* zinc blende gallium arsenide: DFT-PBEsol volume 23 Å³/atom [experimental value: volume = 22.59 Å³/atom (diffraction)]
* ordered W$_{0.25}$Mo$_{0.75}$S$_{2}$ (Pmm2), biaxially strained by -1% in the (010) plane: rev-vdW-DF2 volume 18 Å³/atom
* Si$_{4}$CSn$_{3}$ (Pm), external pressure of 0.5 GPa: SevenNet-0 (machine-learned potential) volume 22 Å³/atom
* AgYTe$_{2}$ (P$\bar{4}$2$_{1}$m), -2% strain applied along the [110] axis: MACE-MPA-0 (machine-learned potential) volume 30 Å³/atom
* bronze-phase titanium dioxide, +1.2% strain applied along the [010] axis: Buckingham (force field) volume 12 Å³/atom [experimental value: unstrained TiO2 (P42/mnm): volume = 10.39 Å³/atom (300 K, diffraction)]
* Hf5C3Sn2 (C2/m), at 3 GPa: PET-OMAD-S (machine-learned potential) volume 16 Å³/atom
* ordered Ge$_{2.5}$Si$_{0.5}$N$_{4}$ (I$\bar{4}$): PET-MAD-S 1.6 (machine-learned potential) volume 11 Å³/atom
* ordered Ge$_{0.5}$Si$_{0.5}$O$_{2}$ (Cc), biaxially strained by +1% in the (100) plane: DFT-PBEsol volume 15 Å³/atom
* CdPb$_{3}$Te$_{4}$ (P4/mmm): DFT-r2SCAN volume 33 Å³/atom
* Re$_{2}$Sn$_{2}$S$_{7}$Se (P3m1), biaxially strained by -1% in the (0001) plane: PBE+D3(BJ) volume 20 Å³/atom
* AsTe$_{2}$I (Pmma): WC volume 32 Å³/atom
* ZnPdP$_{4}$ (Pc), -1% strain applied along the [001] axis: PET-MAD-S 1.6 (machine-learned potential) volume 17 Å³/atom
* alpha-SnWO$_{4}$: CHGNet 0.3.0 (machine-learned potential) volume 14 Å³/atom [experimental value: volume = 13.65 Å³/atom (diffraction)]
* NiPd$_{2}$PtSi$_{4}$ (P4mm), biaxially strained by -1.2% in the (001) plane: MACE-MPA-0 (machine-learned potential) volume 13 Å³/atom
* Ti$_{2}$CaO$_{5}$ (Cmcm): rigid-ion Morse (force field) (remark: doubtful: it relaxed to a cell whose proportions differ from the given one's by over 8%) volume 15 Å³/atom
* zinc blende gallium nitride (F$\bar{4}$3m), biaxially strained by -1.2% in the (110) plane: DFT-PBEsol volume 11 Å³/atom [experimental value: unstrained GaN (P63mc): volume = 11.52 Å³/atom (diffraction)]
* NiCoP$_{2}$ (P4/mmm): MACE-MPA-0 (machine-learned potential) volume 11 Å³/atom
* CsCl-type ruthenium monosilicide (Pm$\bar{3}$m): DFT (LDA) volume 12 Å³/atom
* WSSe (P3m1): GFN1-xTB (tight binding) volume 18 Å³/atom
* Ni$_{11}$Fe$_{4}$Mn (Cm): MACE-MPA-0 (machine-learned potential) volume 11 Å³/atom
* SnIn$_{3}$Au$_{2}$ (R$\bar{3}$m), R$\bar{3}$m-type order, 25% pairs of dissimilar atoms: DFT-r2SCAN volume 24 Å³/atom
* NiPtFeMn (P4mm): DFT-PBE (remark: not the ground state) volume 13 Å³/atom
* Sn$_{3}$Si$_{4}$C$_{5}$Ge$_{2}$ (Cm), external pressure of 1.5 GPa: DFT-PBE volume 15 Å³/atom
* Hf$_{2}$CaO$_{5}$ (Cmcm), biaxially strained by +0.75% in the (001) plane: DFT (LDA) volume 14 Å³/atom